Computed values

We ran DFT (r2SCAN) on AlZr2O (P6_3/mmc) and found that its density is 5.847 g/cm^3, its nearest-neighbor distance averaged over all atoms is 2.474 Å, its lattice parameter along the a axis is 3.134 Å, its lattice constant c is 15.05 Å and its average distance from the Zr site to its 3 nearest neighbors is 2.321 Å.

When CuLaGe (P-6m2) is calculated with DFT (r2SCAN), the density is 6.905 g/cm^3, the nearest-neighbor distance averaged over all atoms is 2.712 Å, the lattice parameter along the a axis is 4.239 Å, the lattice constant c is 4.251 Å and the average distance from the La site to its 12 nearest neighbors is 3.241 Å.

When Mg2Hg5S7 (R3m) is calculated with hybrid DFT (HSE06), the density is 6.053 g/cm^3, the nearest-neighbor distance averaged over all atoms is 2.516 Å, the lattice parameter along the a axis is 4.143 Å and the average distance from the Hg site to its 4 nearest neighbors is 2.555 Å.

When SnFeLa2 (R3m) is calculated with DFT (r2SCAN) (remark: not the ground state), the density is 6.923 g/cm^3, the nearest-neighbor distance averaged over all atoms is 2.989 Å, the lattice parameter along the a axis is 4.735 Å, the lattice constant c is 16.76 Å and the average distance from the Fe site to its 3 nearest neighbors is 2.735 Å.

When Cu4Ni2Y (I4/mmm) is calculated with DFT (r2SCAN), the density is 8.215 g/cm^3, the nearest-neighbor distance averaged over all atoms is 2.450 Å, the lattice parameter along the a axis is 6.223 Å, the lattice constant c is 4.808 Å and the average distance from the Cu site to its 11 nearest neighbors is 2.621 Å.

When TaNbN (P4/nmm) is calculated with DFT-PBEsol, the density is 12.40 g/cm^3, the nearest-neighbor distance averaged over all atoms is 2.203 Å, the lattice parameter along the a axis is 3.122 Å, the lattice constant c is 7.912 Å and the average distance from the Nb site to its first coordination shell is 2.206 Å.

When TiMoPd (P4/nmm) is calculated with DFT (r2SCAN), the density is 8.957 g/cm^3, the nearest-neighbor distance averaged over all atoms is 2.634 Å, the lattice parameter along the a axis is 3.161 Å, the lattice constant c is 9.285 Å and the average distance from the Ti site to its 14 nearest neighbors is 2.894 Å.

When TiTaC (P31m) is calculated with DFT (r2SCAN), the density is 9.958 g/cm^3, the nearest-neighbor distance averaged over all atoms is 2.142 Å, the lattice parameter along the a axis is 5.326 Å, the lattice constant c is 4.905 Å and the average distance from the Ti site to its 3 nearest neighbors is 2.132 Å.

We ran DFT-PBEsol on sulfur dioxide (Ama2) and found that its density is 2.340 g/cm^3, its nearest-neighbor distance averaged over all atoms is 1.527 Å, its lattice parameter along the a axis is 4.824 Å, its b-axis length is 7.794 Å, its lattice constant c is 4.837 Å and its average distance from the S site to its 3 nearest neighbors is 1.603 Å. Measurements on SO2 (phase not stated) find a density of 1.928 g/cm³ (82 K).

We ran DFT (r2SCAN) on Ba2Sb2O5 (P2_1/c) and found that its density is 6.122 g/cm^3, its nearest-neighbor distance averaged over all atoms is 2.120 Å, its lattice parameter along the a axis is 7.212 Å, its b-axis length is 7.577 Å, its lattice constant c is 5.965 Å and its β (conventional cell) is 95.47 deg.

When Zn4HgS3Se2 (R3m) is calculated with DFT (r2SCAN), the density is 5.418 g/cm^3, the nearest-neighbor distance averaged over all atoms is 2.385 Å, the lattice parameter along the a axis is 3.932 Å, the lattice constant c is 49.17 Å and the average distance from the Hg site to its 4 nearest neighbors is 2.589 Å.

We ran hybrid DFT (HSE06) on KCsTe (F-43m) and found that its density is 3.096 g/cm^3, its nearest-neighbor distance averaged over all atoms is 3.737 Å, its lattice parameter along the a axis is 8.631 Å and its average distance from the Te site to its 8 nearest neighbors is 3.737 Å.

We ran DFT (r2SCAN) on Mg4Se3O5 (R3) and found that its density is 4.127 g/cm^3, its nearest-neighbor distance averaged over all atoms is 1.896 Å, its lattice parameter along the a axis is 7.747 Å, its lattice constant c is 9.617 Å, its avg. NN distance (O) is 1.749 Å and its avg. NN distance (Se) is 1.892 Å.

We ran hybrid DFT (HSE06) on RuLiF6 (R-3) and found that its density is 3.349 g/cm^3, its nearest-neighbor distance averaged over all atoms is 1.877 Å, its lattice parameter along the a axis is 5.316 Å, its lattice constant c is 13.49 Å and its average distance from the Ru site to its 6 nearest neighbors is 1.853 Å. When it is measured, a = 5.074, c = 13.524 Å (299 K, synchrotron powder XRD).

When K2Mg2AsBi (P4mm) is calculated with DFT-PBEsol, the density is 3.834 g/cm^3, the nearest-neighbor distance averaged over all atoms is 3.053 Å, the lattice parameter along the a axis is 4.692 Å, the lattice constant c is 8.081 Å and the average distance from the K site to its 13 nearest neighbors is 3.759 Å.

When PtScAs (F-43m) is calculated with DFT (r2SCAN), the density is 9.049 g/cm^3, the nearest-neighbor distance averaged over all atoms is 2.658 Å, the lattice parameter along the a axis is 6.137 Å and the average distance from the Pt site to its 8 nearest neighbors is 2.658 Å.

When AuAgO2 (Pmmm) is calculated with DFT-PBEsol, the density is 9.461 g/cm^3, the nearest-neighbor distance averaged over all atoms is 2.087 Å, the lattice parameter along the a axis is 3.071 Å, the b-axis length is 3.426 Å, the lattice constant c is 5.619 Å and the average distance from the Au site to its 4 nearest neighbors is 2.027 Å.

When Hg4SSe3 (Pm) is calculated with DFT (r2SCAN), the density is 7.757 g/cm^3, the nearest-neighbor distance averaged over all atoms is 2.619 Å, the lattice parameter along the a axis is 7.080 Å, the b-axis length is 4.321 Å, the lattice constant c is 7.497 Å and the β (conventional cell) is 90.02 deg.

We ran DFT (r2SCAN) on SnIn4Sb (P4/mmm) and found that its density is 7.171 g/cm^3, its nearest-neighbor distance averaged over all atoms is 3.274 Å, its lattice parameter along the a axis is 4.025 Å, its lattice constant c is 10.00 Å and its average distance from the In site to its 10 nearest neighbors is 3.308 Å.

When MnNaSb (P4/nmm) is calculated with DFT-PBEsol (remark: not the ground state), the density is 4.423 g/cm^3, the nearest-neighbor distance averaged over all atoms is 2.845 Å, the lattice parameter along the a axis is 4.592 Å, the lattice constant c is 7.112 Å and the average distance from the Na site to its 10 nearest neighbors is 3.263 Å. Experimentally, MnNaSb (P4/nmm) has a density of 4.39 g/cm³ (Cu2Sb type, measured density) and a = 4.478, c = 7.557 Å (Cu2Sb type).

We ran DFT (r2SCAN) on CaC2-type barium peroxide (-2% [100] uniaxial strain) and found that its density is 5.697 g/cm^3, its nearest-neighbor distance averaged over all atoms is 1.892 Å, its minimum first-shell coordination distance d_min of O is 1.492 Å, its longest center-to-vertex distance in the O coordination polyhedron is 1.492 Å and its average Poisson strain is 0.607 %. In experiments on unstrained BaO2 (tetragonal, I4/mmm), the density is 5.43 g/cm³.

We ran DFT (r2SCAN) on Ga2BaTe4 (P4/nbm) and found that its density is 5.213 g/cm^3, its nearest-neighbor distance averaged over all atoms is 2.783 Å, its lattice parameter along the a axis is 8.603 Å, its lattice constant c is 6.776 Å and its average distance from the Ga site to its 4 nearest neighbors is 2.644 Å.

When IrKRb2O6 (Fm-3m) is calculated with DFT (r2SCAN), the density is 4.759 g/cm^3, the nearest-neighbor distance averaged over all atoms is 2.183 Å, the lattice parameter along the a axis is 8.860 Å and the average distance from the K site to its 6 nearest neighbors is 2.582 Å.

When Zr2S3Te (Pm) is calculated with r2SCAN+D3(BJ), the density is 4.437 g/cm^3, the nearest-neighbor distance averaged over all atoms is 2.612 Å, the lattice parameter along the a axis is 6.264 Å, the b-axis length is 3.745 Å, the lattice constant c is 6.482 Å and the β (conventional cell) is 90.69 deg.

We ran DFT-PBEsol on Li2K2SeS (Imma) and found that its density is 2.504 g/cm^3, its nearest-neighbor distance averaged over all atoms is 2.764 Å, its lattice parameter along the a axis is 6.174 Å, its b-axis length is 6.189 Å, its lattice constant c is 14.10 Å and its mean interatomic distance between selenium and its 4 nearest neighbouring atoms is 2.623 Å.

When In7N2P4As (R3m) is calculated with DFT (r2SCAN), the density is 5.303 g/cm^3, the nearest-neighbor distance averaged over all atoms is 2.398 Å, the lattice parameter along the a axis is 4.014 Å, the lattice constant c is 69.38 Å and the average distance from the In site to its first coordination shell is 2.460 Å.

We ran DFT (r2SCAN) on Mo3Nb2 (R-3m) and found that its density is 9.539 g/cm^3, its nearest-neighbor distance averaged over all atoms is 2.748 Å, its lattice parameter along the a axis is 4.524 Å, its lattice constant c is 13.96 Å and its average distance from the Nb site to its 14 nearest neighbors is 2.961 Å.

We ran DFT (r2SCAN) on VW4HfN6 (P3m1) (remark: not the ground state; doubtful) and found that its density is 14.39 g/cm^3, its nearest-neighbor distance averaged over all atoms is 2.150 Å, its lattice parameter along the a axis is 2.884 Å, its lattice constant c is 16.81 Å and its average distance from the W site to its 6 nearest neighbors is 2.194 Å.

We ran DFT-PBEsol on B1 barium telluride (+3% (110) biaxial strain) and found that its density is 5.054 g/cm^3, its nearest-neighbor distance averaged over all atoms is 3.490 Å, its minimum first-shell coordination distance d_min of Ba is 3.490 Å, its longest center-to-vertex distance in the Ba coordination polyhedron is 3.579 Å and its out-of-plane strain ε⊥ for the (110) orientation is -2.184 %. Measurements on unstrained BaTe (Fm-3m) find a density of 5.13 g/cm³ (298 K).

We ran DFT (r2SCAN) on PdPtCo2 (P4/mmm) and found that its density is 13.05 g/cm^3, its nearest-neighbor distance averaged over all atoms is 2.651 Å, its lattice parameter along the a axis is 3.797 Å, its lattice constant c is 3.702 Å and its average distance from the Co site to its 12 nearest neighbors is 2.663 Å.

We ran DFT (r2SCAN) on gamma′-GaNi3 and found that its density is 9.208 g/cm^3, its nearest-neighbor distance averaged over all atoms is 2.503 Å, its lattice parameter along the a axis is 3.539 Å and its average distance from the Ga site to its 12 nearest neighbors is 2.503 Å. As measured, GaNi3 (Pm-3m) has a = 3.585 Å (AuCu3 type).

We ran DFT (r2SCAN) on Ti2N2Se (P-3m1) and found that its density is 5.245 g/cm^3, its nearest-neighbor distance averaged over all atoms is 2.162 Å, its lattice parameter along the a axis is 3.413 Å, its lattice constant c is 6.362 Å and its average distance from the Ti site to its 4 nearest neighbors is 2.008 Å.